First-principles data

Cu4SiP8 (space group I41/a, no. 88) / HSE06 / calculated band gap: 2.0 eV
MnMoO4 (space group F-43m) / HSE06 / calculated band gap: 4.2 eV
tantalum carbide (space group P63/mmc, no. 194) / r2SCAN / bulk modulus: 333 GPa; vs lab value: TaC (Fm-3m): bulk modulus 330 GPa (298 K, isothermal)
zircon-type YAsO4 (space group I41/amd) / PBE / net magnetic moment: 0.0 μB/atom
Mg2CrP2O8 (space group P21/c, no. 14) / r2SCAN+U (remark: the magnetic order is undecided) / net magnetic moment: 0.3 μB/atom
Ni2BaSb2 (space group P4/nmm, no. 129) / r2SCAN / net magnetic moment: 0.0 μB/atom
CoSc2RuO6 (space group R3) / r2SCAN+U / volume: 11 Å³/atom
manganese(III) phosphate (space group C2/c, no. 15) / r2SCANh / band gap by r2SCANh: 2.22 eV / excess of the least direct gap over the band gap by r2SCANh: 0.00 eV
Mn5SiB2 (space group I4/mcm, no. 140) / r2SCAN / largest atomic moment: 2.39 μB / magnetisation: 1.39 T / size of the spin polarisation at Fermi level: 45 % / lead of parallel spins over the best other order: 56 meV per magnetic atom; vs lab value: saturation moment per atom 0.7664 μB (polycrystal, 5 K, SQUID magnetometry)
TlSbTe2 (space group P-1) / HSE06 / calculated band gap: 0.7 eV
LiBO2 (space group P21) / r2SCAN / net magnetic moment: 0.0 μB/atom
lead tetrafluoride (space group C2/c, no. 15) / PBE / net magnetic moment: 0.0 μB/atom
MoCrF6 (space group P21/c, no. 14) / r2SCAN+U / density: 4.25 g/cm³ / energy above competing phases: 15 meV/atom
B2 RuAl (space group Pm-3m) / PBE / density: 7.85 g/cm³ / energy above competing phases: -73 meV/atom / cohesive energy: 5.73 eV/atom / states at Fermi level: 0.83 per eV per atom; vs lab value: density 7.87 g/cm³ (CsCl type (B2), theoretical density)
Y2Ni2Sn (space group P4/mbm), no spin / r2SCAN / formation energy: -0.6 eV/atom
PbCuLi2 (space group F-43m, no. 216) / r2SCAN / volume: 16 Å³/atom
SnCuTi (space group P63/mmc, no. 194) / r2SCAN / volume: 17 Å³/atom
MnBa2F6 (space group I4/mmm, no. 139) / HSE06 / calculated band gap: 5.0 eV
Au7K4Ge2 (space group R-3m, no. 166) / r2SCAN / volume: 26 Å³/atom; vs lab value: volume 25.47 Å³/atom (diffraction)
brannerite-type manganese metavanadate (space group C2/m, no. 12) / r2SCAN+U+rVV10 (remark: the magnetic order is undecided) / largest atomic moment: 4.07 μB / magnetisation: 0.59 T / lead of parallel spins over the best other order: 0.0 meV per magnetic atom
V3Be2F13 (space group R-3m, no. 166) / r2SCAN+U / volume: 20 Å³/atom
Li2CsSb (space group Fm-3m, no. 225) / HSE06 / calculated least direct gap: 1.75 eV
KFeCl4 (space group P21/m) / r2SCAN+U+rVV10 / largest atomic moment: 3.90 μB / magnetisation: 0.00 T / lead of parallel spins over the best other order: -15 meV per magnetic atom
RbSnClF2 (space group Cmc21) / HSE06 / calculated least direct gap: 5.08 eV / density: 3.21 g/cm³ / energy above competing phases: 3 meV/atom